First-principles data

Q: What does HSE06@PBE give for Na3SbO4 in P-43n?
A: The calculated band gap is 4.11 eV.

Q: What does PBE0 give for HfZr3S8 (hafnium zirconium sulfide) in P-4m2?
A: The calculated band gap is 2.34 eV.

Task: estimate the GLLB-SC result for KTaO2S in P4/mmm.
Answer: calculated band gap 2.05 eV

Task: estimate the PBE+D3 result for Mg2ZnO3 (magnesium zinc oxide) in C2/m.
Answer: calculated band gap 2.76 eV

Q: What does DFT-HSE06 give for Hf3ZrO8 (hafnium zirconium oxide) in C222?
A: The calculated band gap is 5.92 eV.

As measured, IrTe2 (C2/m) has a band gap of 0 eV (a metal, no gap).
Task: estimate the LDA (VWN) result for CdI2-type IrTe2.
Answer: calculated band gap 0.00 eV

Task: estimate the DFT (LDA) result for Pb3CdTe4 (lead cadmium telluride) in Imma (-1.6% biaxial strain in the (100) plane).
Answer: calculated band gap 0.00 eV

Task: estimate the PBE+D3 result for the Zn-Al compound ZnAl in R-3m.
Answer: calculated band gap 0.00 eV

In the lab, LaTiO3 (phase not stated) shows a band gap of 0.2 eV (antiferromagnetic insulating state, below 125 K).
Task: estimate the DFT-r2SCAN result for cubic LaTiO3.
Answer: calculated band gap 0.00 eV

Q: What does DFT-PBEsol give for Nb2Se5 in Cmmm?
A: The calculated band gap is 0.00 eV.

As measured, Si0.5Ge0.5 (alloy, amorphous) has an optical gap of 1.43 eV (film, hydrogenated a-Si,Ge:H, about 50 at.% Ge, magnetron sputtered, Tauc plot).
Task: estimate the HSE06@PBE result for SiGe in Pmma.
Answer: calculated band gap 0.85 eV

When MgTiO3 (geikielite, R-3) at ambient pressure is measured, the band gap is 3.7 eV.
Q: What does DFT-HSE06 give for MgTiO3 (magnesium titanium oxide) in P4mm (at 5 GPa)?
A: The calculated band gap is 4.63 eV.

Q: What does HSE06@PBE give for Mg2PCl in R3m (-2.4% biaxial strain in the (0001) plane)?
A: The calculated band gap is 0.97 eV.

Experimentally, unstrained LiBiO3 (Pccn) has an optical gap of 1.63 eV (diffuse reflectance).
Q: What does HSE06@PBE give for LiBiO3 (lithium bismuth oxide) in R-3c (on the lattice of LiNbO3)?
A: The calculated band gap is 2.27 eV.

Experiment gives Bi2S3 (Pnma) a band gap of 1.3 eV (direct).
Q: What does HSE06@PBE give for bismuthinite (Bi2S3) in Pnma?
A: The calculated band gap is 1.77 eV.

Q: What does DFT-PBEsol give for the Nb-Mo compound Nb3Mo4 in C2/m?
A: The calculated band gap is 0.00 eV.

Q: What does DFT-PBE give for HfZr2TiO8 (hafnium zirconium titanium oxide) in Pmm2?
A: The calculated band gap is 2.35 eV.

Task: estimate the GFN1-xTB (tight binding) result for GeSi2N4 in Cc (-2% uniaxial strain along [001]).
Answer: calculated band gap 3.52 eV

Task: estimate the DFT-r2SCAN result for Cs2SrV4O12 (cesium strontium vanadium oxide) in P4/mmm (+1.5% uniaxial strain along [001]).
Answer: calculated band gap 2.94 eV

Experiment gives Al0.5In0.5N (alloy, wurtzite, P63mc) an optical gap of 2.56 eV (film, sputtered on sapphire, degenerate n-type 10^20-10^21 cm-3, Burstein-Moss shifted).
Task: estimate the GLLB-SC result for InAlN2 (indium aluminum nitride) in Pna21 (+2% uniaxial strain along [010], other dimensions held).
Answer: calculated band gap 2.74 eV

Task: estimate the DFT (LDA) result for ScTaO4 (scandium tantalum oxide) in Cmc21 (+2.4% uniaxial strain along [100], other dimensions held).
Answer: calculated band gap 3.43 eV

Task: estimate the PW91 result for MgCdHg2Te4 (magnesium cadmium mercury telluride) in Pmm2 (+1.5% uniaxial strain along [001], other dimensions held).
Answer: calculated band gap 0.37 eV

Task: estimate the DFT (LDA) result for YScAl2O6 in P-3m1 (+2.4% biaxial strain in the (10-10) plane).
Answer: calculated band gap 3.70 eV

Q: What does DFT-PBE give for B4NP2As in Amm2 (remark: doubtful: the gap is so narrow that the bands may be crossed or inverted)?
A: The calculated band gap is 0.11 eV.

Task: estimate the WC result for Ta2CrN3 (tantalum chromium nitride) in Immm.
Answer: calculated band gap 0.00 eV

Measurements on unstrained BN (zincblende, F-43m) find a band gap of 6.4 eV (300 K).
Task: estimate the non-SCC DFTB (tight binding) result for c-BN (+1.2% uniaxial strain along [110]).
Answer: calculated band gap 8.65 eV

Q: What does DFT-r2SCAN give for calcite-type ScBO3?
A: The calculated band gap is 4.72 eV.

In the lab, BiCrO3 (C2/c) shows a band gap of 2.7 eV (approximate value).
Task: estimate the DFT (LDA) result for BiCrO3 (bismuth chromium oxide) in P4mm (remark: not the ground state).
Answer: calculated band gap 0.00 eV

Q: What does DFT-HSE06 give for Ba6ZrSnO2 (barium zirconium tin oxide) in P4/mmm?
A: The calculated band gap is 0.00 eV.

Q: What does DFT-HSE06 give for Cu2InAlO4 (copper indium aluminum oxide) in P-3m1?
A: The calculated band gap is 1.99 eV.

Task: estimate the DFT-PBE result for MoCr3O8 (molybdenum chromium oxide) in Cmmm.
Answer: calculated band gap 0.00 eV

Task: estimate the DFT-PBEsol result for Sc3In2N5 (scandium indium nitride) in Immm.
Answer: calculated band gap 0.95 eV